Simulation summary

- GaInZr2 in P4/mmm: DFT-r2SCAN cell volume per atom 20.3 Å3/atom
- MgRhY in P-62m: PET-OMAD-S (machine-learned potential) cell volume per atom 20.0 Å3/atom
- Br3ClCs2Mg in Immm: DFT-PBEsol cell volume per atom 34.1 Å3/atom
- Cd5SSeTe3 in Cm: DFT-r2SCAN cell volume per atom 25.7 Å3/atom
- Nb2O7Sr2 in C2/m: DFT-r2SCAN cell volume per atom 17.8 Å3/atom [experiment: Nb2O7Sr2 (Cmc21): volume 13.58 Å³/atom (diffraction)]
- BrIOY2 in C2/m: rev-vdW-DF2 cell volume per atom 27.2 Å3/atom
- CaGeN4SiZn in I-4: DFT-PBEsol cell volume per atom 11.8 Å3/atom
- HfIr3Sc2 in P4/mmm: DFT-r2SCAN cell volume per atom 17.0 Å3/atom